DFT results

Ti2NTe [Pmm2], lattice fixed to that of Hf2NTe | LAK (remark: doubtful) | mean Fermi velocity 2.685 10⁵ m/s
lonsdaleite (carbon), -2% (0001) biaxial strain | SCC-DFTB (tight binding) | mean electron mass 0.38 electron masses [measured: unstrained C (diamond, Fd-3m): electron mass = 0.386 m_e (single crystal, conductivity, time-resolved cyclotron resonance)]
SnGe2Se3 [P-3m1], +3% (0001) biaxial strain, out-of-plane dimension fixed | DFT-PBEsol | mean distance to the nearest neighbour 2.881 Å | shortest distance from Sn to its first shell of neighbours 2.996 Å | longest distance from Sn to its first shell of neighbours 2.996 Å
germanium-IV | PET-MAD-S 1.6 (machine-learned potential) | volume 21.2 Å³ per atom [measured: Ge (Fd-3m): volume = 22.63 Å³/atom (298 K, diffraction)]
Mg3Zn5O8 [Pm] | DFT (r2SCAN) | lattice constant a 7.640 Å | lattice constant b 3.256 Å | lattice constant c 7.642 Å | density 4.628 g/cm³ | mean distance to the nearest neighbour 1.967 Å | β of the conventional cell 94.83 °
Mg2HgIn2Pb [Pm], -3% (010) biaxial strain | DFT-PBEsol (remark: doubtful) | energy relative to the unstrained cell 9.517 meV/atom
Mn6RuPdN2 [P4/mmm] | DFT-PBEsol (remark: doubtful) | density of states within about 0.2 eV of the Fermi level 0.759 states/eV per atom | spin polarisation near the Fermi level 13.99 % | largest spin moment on one atom 2.877 μB
GeBi2S2Te2, 2D form, biaxial in-plane strain ε = +0.5% | DFT-PBEsol | energy relative to the unstrained cell 0.401 meV/atom | mean in-plane stress, positive in tension 0.609 N/m
La2Si3N4O3 [P-421m] | DFT-PBE | lowest optical phonon at the zone centre (negative if imaginary) 69.73 cm⁻¹
Sn2HfTiO6 [I4mm], lattice fixed to that of Ge2HfTiO6 | DFT (r2SCAN) (remark: without LO-TO splitting) | top optical phonon 844 cm⁻¹
C14 Laves phase TiFe2 [P63/mmc] | PET-OMat-S (machine-learned potential) | energy of formation -0.29 eV per atom [measured: formation enthalpy = -81.6 kJ/mol, or -0.2819 eV/atom (298 K, solution calorimetry in liquid Al)]
KScSTe [R3m] | PET-OMat-S (machine-learned potential) (remark: without LO-TO splitting) | top optical phonon 278 cm⁻¹
PbSiGe2 [P3m1] | DFT-PBE | volume 27.3 Å³ per atom
Ag2PbPBr [Cmmm] | SCAN | volume 24.9 Å³ per atom
Si4Ge3Sn [Pm], -2% biaxial strain in the (001) plane | PET-OMat-S (machine-learned potential) | volume 22.6 Å³ per atom
anatase titanium dioxide, -1.6% (100) biaxial strain | LDA+U | hole mass (harmonic mean over directions) 1.429 m_e [measured: unstrained TiO2 (anatase, I41/amd): hole mass = 0.8 m_e]